First-principles data

trigonal ordered Sn0.25Si0.25Ge0.5 (No. 156) | GFN1-xTB (tight binding) | volume per atom: 25.5 A^3/atom
orthorhombic AlB5P6 (No. 38), at a pressure of 0.5 GPa | r2SCAN+rVV10 | volume per atom: 17.1 A^3/atom
cubic double perovskite CoPb2TeO6, under biaxial strain of +3% in the (001) plane | PBE (remark: not the ground state) | electronic DOS in a window of about ±0.2 eV centered on the Fermi energy: 0.533 states/eV per atom | spin polarization P close to the Fermi level: -99.14 % | largest on-site spin moment: 2.536 μ_B | elastic strain energy: 4.956 meV atom⁻¹ | ⟨σ∥⟩ (tension positive): 2.934 GPa; vs experiment: CoPb2TeO6 (P21/c): ordered moment 2.43 μB (for Co, at 5 K, by neutron diffraction, on a powder)
rhombohedral GaP (No. 166), at a pressure of 8 GPa | PBEsol | hole effective mass mh* harmonically averaged over directions: 0.237 m₀; vs experiment: GaP (F-43m) at ambient pressure: hole mass 0.5 m_e (mean value)
β-Si3N4 (P63/m), at 5 GPa | HSE06@PBE | calculated direct gap Eg,dir: 6.128 eV; vs experiment: Si3N4 (cubic spinel, Fd-3m) at ambient pressure: band gap 4.8 eV (powder, soft X-ray absorption and emission spectroscopy)
rhombohedral Mg2AsBr (No. 160) | r2SCAN+D3(BJ) | formation energy per atom: -0.93 eV atom⁻¹
monoclinic PbHfO3 (No. 8) | r2SCAN (remark: doubtful: it includes the strain energy of another functional's geometry) | formation energy per atom: -2.60 eV atom⁻¹
monoclinic MgAl3B8 (No. 12) | PBEsol (remark: doubtful) | electronic DOS in a window of about ±0.4 eV centered on the Fermi energy: 0.109 states/eV per atom
Pd | PBEsol | electronic DOS in a window of about ±0.2 eV centered on the Fermi energy: 2.150 states/eV per atom | average band velocity magnitude at EF: 3.008 10⁵ m/s | G_Hill: 56.34 GPa | Young's modulus (Voigt–Reuss–Hill average): 154.9 GPa | elastic stiffness coefficient c11: 248.4 GPa | elastic stiffness coefficient c12: 184.4 GPa; vs experiment: shear modulus 43 GPa (polycrystal, 298 K, coarse-grained, ultrasonic), Young's modulus 117 GPa (cold worked), C11 227 GPa (cubic, single crystal, 298 K, adiabatic), C12 177.1 GPa (single crystal, 293 K, ultrasonic)
hexagonal HfRu3AlN3 (No. 187) | LAK | electronic DOS in a window of about ±0.4 eV centered on the Fermi energy: 0.441 states/eV per atom
tetragonal YLuAl2O6 (No. 121), at a pressure of 5 GPa | PBE (remark: without LO-TO splitting) | maximum zone-center phonon frequency (no LO-TO splitting): 804 cm^-1
PbO, 2D slab | LDA | calculated E_gap: 2.72 eV
delafossite PtCoO2, -2.25% equibiaxial strain in (0001), other strain components zero | optB88-vdW (remark: doubtful) | electronic DOS in a window of about ±0.2 eV centered on the Fermi energy: 0.183 states/eV per atom
orthorhombic HfZrV2Si4 (No. 25), at a pressure of 2.5 GPa | r2SCAN | calculated E_gap: 0.00 eV
trigonal ordered AlP0.5Sb0.5 (No. 156) | PBEsol | formation energy per atom: -0.26 eV atom⁻¹
monoclinic ordered Sc0.5Ga0.5N (No. 5) | PBE | volume per atom: 10.7 A^3/atom
Ga2AlN3 (Imm2), +1% uniaxial strain along [010] | r2SCAN+rVV10+SOC | hole effective mass mh* harmonically averaged over directions: 0.574 m₀ | elastic strain energy: 1.037 meV atom⁻¹ | uniaxial stress (tension positive): 3.012 GPa
Cs3Cr2O2F7 (C2/c) | PBE+U | net magnetization: 0.29 Bohr magnetons per atom
rhombohedral SnGe4S2Se3 (No. 160), under biaxial strain of +1% in the (10-10) plane | PBE | volume per atom: 24.1 A^3/atom
tetragonal Ba6SiGeO10 (No. 121), under biaxial strain of -0.5% in the (110) plane | r2SCAN | volume per atom: 16.9 A^3/atom
orthorhombic SrGa2In2 (No. 44) | PBE | longest In bond length in the first coordination shell: 2.925 Å
Pb2Sc2Se5 (P3m1), P3m1 order with 29% unlike pairs | PBE | electronic DOS in a window of about ±0.4 eV centered on the Fermi energy: 0.363 states/eV per atom
monoclinic Au3In2Sn (No. 12) | WC | electronic DOS in a window of about ±0.2 eV centered on the Fermi energy: 0.295 states/eV per atom
monoclinic Ta3Nb2VN6 (No. 6), under biaxial strain of -2% in the (100) plane | PBE | longest Nb bond length in the first coordination shell: 2.309 Å | ε⊥ (normal to the (100) plane): 1.235 %
CuZnAlAs2 (Pmmm) | SevenNet-l3i5 (machine-learned potential) | formation energy per atom: 0.12 eV atom⁻¹
wurtzite CdTe (No. 186) | PBE0 | calculated E_gap: 1.96 eV; vs experiment: CdTe (P63mc): band gap 1.47 eV (film, UV-Vis absorption)
Lu3NiGa5 (P-62m), -0.5% uniaxial strain along [0001] | PBE | lattice parameter a: 6.797 Å | c-axis lattice parameter: 4.155 Å | ρ_calc: 9.313 g/cm3 | average nearest-neighbor distance ⟨dNN⟩: 2.681 Å | d_min(Lu–first shell): 2.772 Å | longest Lu bond length in the first coordination shell: 3.568 Å
hexagonal ordered Pt2Si0.5Ge0.5 (No. 187), at the lattice parameters of Ni4SiGe | PBEsol | average nearest-neighbor distance ⟨dNN⟩: 2.333 Å | average first-shell bond length around the Pt site: 2.531 Å
tetragonal perovskite SrZrO3 | PBEsol | electron band mass: 0.65 m₀
orthorhombic PtPdSi2 (No. 31) | PET-OMat-S (machine-learned potential) | G_Hill: 64.81 GPa | Young's modulus (Voigt–Reuss–Hill average): 171.0 GPa | Voigt-Reuss-Hill Poisson ratio ν_VRH: 0.319 | polycrystalline P-wave velocity: 5.002 km/s | vt (polycrystal): 2.577 km/s | Debye temperature derived from elastic moduli: 346.7 K
trigonal AlYO3 (No. 156) | PBE+D3(BJ) | lattice parameter a: 3.318 Å | c-axis lattice parameter: 6.313 Å | ρ_calc: 4.520 g/cm3 | average nearest-neighbor distance ⟨dNN⟩: 1.963 Å; vs experiment: AlYO3 (perovskite, Pnma): density 5.35 g/cm³ (from unit-cell volume)
cubic Pd3Li (No. 221), at the lattice parameters of Pd3Sn | PBE | elastic stiffness coefficient c44: 35.90 GPa | Voigt-Reuss-Hill Poisson ratio ν_VRH: 0.322 | polycrystalline P-wave velocity: 3.348 km/s | vt (polycrystal): 1.716 km/s | Debye temperature derived from elastic moduli: 224.9 K